Simulation summary

| Crystal | Space group | Method | Result | measured |
|---|---|---|---|---|
| BaInAlF6 | P3m1 | r2SCAN | electron density of states mass 1.2 m_e; effective density of conduction states at 300 K 3.5e+19 per cm³; distance to the next conduction band 0.99 eV; hole mass 2.3 m_e; hole density of states mass 4.4 m_e; effective density of valence states at 300 K 2.3e+20 per cm³ | - |
| NaCl-type TlBr | - | HSE06 | theoretical least direct gap 2.71 eV; theoretical band gap with spin-orbit coupling 2.47 eV; theoretical least direct gap with spin-orbit coupling 2.47 eV | TlBr (CsCl type, Pm-3m): band gap = 2.68 eV; TlBr (Pm-3m): smallest direct gap = 3.05 eV (optical) |
| WCl₅ | C2/m, #12 | r2SCAN+U+rVV10 | electron density of states mass 4.9 m_e; effective density of conduction states at 300 K 2.7e+20 per cm³; distance to the next conduction band of its spin 0.00 eV; distance to the conduction bottom of the other spin 0.59 eV; hole mass 21 m_e; hole density of states mass 9.6 m_e | - |
| Cs₃Cr₂SnCl₉ | C2, #5 | HSE06 | sizes of the largest moments within atomic spheres (Cr) 3.45 μB | - |